{"formula": "stannite-type Cu2HgGeS4", "xc": "PBEsol", "average volume per atom [A^3/atom]": 19, "observed": "volume = 19.84 Å³/atom (diffraction)"}
{"formula": "Sn2GeSi", "sg": "R3m", "case": "+3% biaxial strain in the (0001) plane", "xc": "LDA", "average volume per atom [A^3/atom]": 29}